Simulation summary

rocksalt yttrium monoselenide [Fm3̄m, no. 225], -1% biaxial strain in the (001) plane by PBE -> calculated bandgap 0.00 eV; vs lab value: unstrained YSe (Fm-3m): band gap = 0 eV (a metal, no gap)
hafnium oxide, sheet, +2.4% biaxial strain in its plane by PBE (remark: without LO-TO splitting) -> highest optical phonon frequency at Γ 520 cm^-1
ZrTiGe₂Si₂ [F222, no. 22] by LAK -> mean density of states in a window of roughly ±0.2 eV centred on EF 0.331 states/eV per atom
zinc-blende ZnS [F-43m], -1.2% biaxial strain in the (001) plane by PBE -> atomic volume 19.9 Å³ per atom; vs lab value: unstrained ZnS (F-43m): volume = 19.09 Å³/atom (diffraction)
wurtzite cadmium telluride by PBE -> atomic volume 36.3 Å³ per atom; vs lab value: CdTe (F-43m): volume = 34.01 Å³/atom (diffraction)
LiHO [Pmc21] by SevenNet-0 (machine-learned potential) -> atomic volume 8.3 Å³ per atom; vs lab value: LiHO (P4/nmm): volume = 9.08 Å³/atom (diffraction)
BaSrCuO3 [Imm2] by SevenNet-l3i5 (machine-learned potential) -> modulus of rigidity (Hill average) 45.43 GPa, Young's modulus (Voigt–Reuss–Hill average) 116.3 GPa
TiNb2MoN4 [P3m1], -0.5% biaxial strain in the (11-20) plane by r2SCAN -> a 2.899 angstrom, lattice parameter c 11.27 angstrom, ρ 7.772 g/cm^3, nearest-neighbor distance averaged over all atoms 2.169 angstrom, minimum first-shell distance around Ti 2.144 angstrom, distance from titanium to the furthest atom in its first coordination sphere 2.163 angstrom
Nb₂VSi₆ [C222, no. 21] by PBEsol -> atomic volume 13.8 Å³ per atom
Sn₄AsF₄Cl [Cm, no. 8], at 6 GPa by rev-vdW-DF2 -> a 8.792 angstrom, b-axis lattice constant 7.258 angstrom, lattice parameter c 5.616 angstrom, ρ 6.131 g/cm^3, nearest-neighbor distance averaged over all atoms 2.325 angstrom, minimum first-shell distance around As 2.718 angstrom
Na₂Bi₂S₃Se [Imm2, no. 44], +0.8% uniaxial strain along [001] by LDA -> strain energy per atom 0.360 meV atom⁻¹, uniaxial tensile stress (negative in compression) 0.614 GPa
Mo₈N₅ [P4̄m2, no. 115], on the lattice of Ti8N5 by r2SCAN+rVV10 -> mean density of states in a window of roughly ±0.4 eV centred on EF 0.557 states/eV per atom
HgZnS₂ [R3m, no. 160] by PET-OMat-S (machine-learned potential) -> lowest Γ-point phonon frequency excluding acoustic modes (imaginary reported as negative) 41.51 cm^-1
Al₄Te₂SeS [P3m1, no. 156] by PBE+D3(BJ) -> electron band mass 0.44 m0
TaNbAs₂P₂ [Cm, no. 8] by SevenNet-0 (machine-learned potential) (remark: without LO-TO splitting) -> highest optical phonon frequency at Γ 324 cm^-1
MnFe₂Co [Cmmm, no. 65], +4.5% biaxial strain in the (100) plane, other dimensions held by PBEsol -> mean density of states in a window of roughly ±0.2 eV centred on EF 1.142 states/eV per atom, average Fermi velocity 2.434 10⁵ m/s, degree of spin polarisation around EF 18.24 %, max. atomic spin moment ms 2.514 μ_B, ⟨σ∥⟩ (tension positive) 18.00 GPa
ScInO₃ [P6₃/mmc, no. 194], on the lattice of ScGaO3 by HSE06 -> calculated lowest direct bandgap 4.831 eV
MgZnCl₄, sheet by PBEsol -> average in-plane Young's modulus Y2D 38.60 N/m
Rb₂GeS₃ [C2/m, no. 12] by AM05 -> atomic volume 31.8 Å³ per atom; vs lab value: volume = 30.40 Å³/atom (296 K, diffraction)
Sr2ZrTiO6 [Fm-3m], +1% biaxial strain in the (111) plane by PBEsol -> electron band mass 0.58 m0
PtSn₄ [Ccce, no. 68] by PBE -> atomic volume 25.2 Å³ per atom; vs lab value: volume = 23.39 Å³/atom (diffraction)
HfSnO₄ [Cmmm, no. 65], +2.4% biaxial strain in the (001) plane by CHGNet 0.3.0+D3(BJ) (machine-learned potential) -> strain energy per atom 12.06 meV atom⁻¹, ⟨σ∥⟩ (tension positive) 6.279 GPa
YScAl2O6 [P21/c] by PBE0+D3(BJ) -> calculated lowest direct bandgap 5.722 eV
B4 magnesium oxide, on the lattice of ZnO by PET-OMAD-S (machine-learned potential) (remark: without LO-TO splitting) -> highest optical phonon frequency at Γ 525 cm^-1; vs lab value: unstrained MgO (rocksalt, Fm-3m): highest zone-centre phonon = 396 cm⁻¹ (single crystal, 300 K, infrared spectroscopic ellipsometry)
Co₂AlBi [P2₁, no. 4], -1% uniaxial strain along [010] by PBE -> distance from aluminum to the furthest atom in its first coordination sphere 2.742 angstrom, ⟨ε⊥⟩ 0.380 %
hcp rhenium [P6₃/mmc, no. 194], +1.5% biaxial strain in the (0001) plane by LDA (remark: doubtful) -> average Fermi velocity 4.806 10⁵ m/s
CoCu₂Al [Immm, no. 71], +1.5% biaxial strain in the (001) plane by PBEsol -> distance from copper to the furthest atom in its first coordination sphere 2.897 angstrom, relative change in the (001) interplanar spacing -0.946 %
CsMgBi [P4/nmm, no. 129] by r2SCAN -> E_form -0.63 eV per atom
VPt₃ [Pm3̄m, no. 221] by LDA -> mean density of states in a window of roughly ±0.2 eV centred on EF 1.149 states/eV per atom, average Fermi velocity 2.553 10⁵ m/s, degree of spin polarisation around EF 73.87 %, max. atomic spin moment ms 1.457 μ_B; vs lab value: VPt3 (phase not stated): ordered moment = 1 μB (for V, 1.7 K, atomically ordered)
CdPbS2 [P4/mmm] by PET-MAD-S 1.6 (machine-learned potential) -> lowest Γ-point phonon frequency excluding acoustic modes (imaginary reported as negative) 18.73 cm^-1
GaAl₂N₃ [Cm, no. 8], +1% uniaxial strain along [100] by PBE -> atomic volume 11.1 Å³ per atom
Sn₄S₇Se [R3m, no. 160], +1.2% biaxial strain in the (0001) plane by PW91 -> calculated lowest direct bandgap 0.894 eV